DFT results

Formula & Symmetry & Case & measured & Theory & Remark & Result \\
\hline
InGa3O6 & Cm, monoclinic & under 12 GPa pressure & - & PBEsol & - & longest In–neighbour distance in the first coordination sphere 2.330 Å; ΔV/V0 -12.30 % \\
AgAuTe & Cmcm & -4.5% uniaxial strain along [001] & - & PBEsol & - & average volume per atom 23.7 Å³/atom \\
MgCr2O4 & Cmc21, orthorhombic & - & MgCr2O4 (I41/amd): ordered moment = 2.08 μB (for Cr, neutron diffraction) & vdW-DF-C09 & - & highest spin magnetic moment among all atomic sites 2.561 μB \\
beta-SnTe & - & under biaxial strain of -2% in the (110) plane & unstrained SnTe (Fm-3m): volume = 31.45 Å³/atom (diffraction) & PBE+SOC & - & average volume per atom 32.5 Å³/atom \\
Cu3In4 & I4/mmm, tetragonal & under biaxial strain of +3% in the (100) plane & - & r²SCAN & - & electronic density of states near the Fermi level (within about 0.2 eV) 0.359 states/eV per atom; energy relative to the unstrained structure 7.638 meV/atom; average in-plane stress (tensile positive) 1.966 GPa \\
YSc2In2N5 & R-3m, rhombohedral & under biaxial strain of -0.8% in the (0001) plane & - & PET-OMAD-S (machine-learned potential) & - & energy relative to the unstrained structure 1.991 meV/atom; average in-plane stress (tensile positive) -3.264 GPa \\
Cd2SbCl & P3m1, trigonal & - & - & PET-OMat-S (machine-learned potential) & without LO-TO splitting & ω_max(Γ) 166 cm-1 \\
MoSiC2 & P3m1, trigonal & under biaxial strain of +0.8% in the (0001) plane & - & PET-OMat-S (machine-learned potential) & - & average volume per atom 11.7 Å³/atom \\
Li2PbGeS4 & I-4 & - & - & PBEsol & - & theoretical lowest direct bandgap 1.736 eV \\
L12 Fe3Ni & - & - & - & SevenNet-0 (machine-learned potential) & - & average volume per atom 11.6 Å³/atom \\
SnO & - & sheet, uniaxial strain εxx = +2%, x ∥ shortest lattice vector & - & PBE+D3(BJ) & - & energy relative to the unstrained structure -0.137 meV/atom; uniaxial stress as force per unit width (positive for tension) -0.065 N/m \\
KLaTi2O6 & Amm2 & - & - & SevenNet-l3i5 (machine-learned potential) & - & average volume per atom 12.3 Å³/atom \\
L12 Au3Ni & - & under 4 GPa pressure & - & PBE & - & lowest zone-center optical phonon frequency (negative if imaginary) 88.13 cm-1 \\
TiWRuPt & P4mm, tetragonal & - & - & r²SCAN & - & ΔHf -0.33 eV/atom \\
Ga3AlAs4 & P3m1 & - & - & PBEsol & without LO-TO splitting & ω_max(Γ) 364 cm-1 \\
NaLiFe2Bi2 & P4mm & - & - & PBE & doubtful & spin polarisation in the vicinity of the Fermi level 13.55 % \\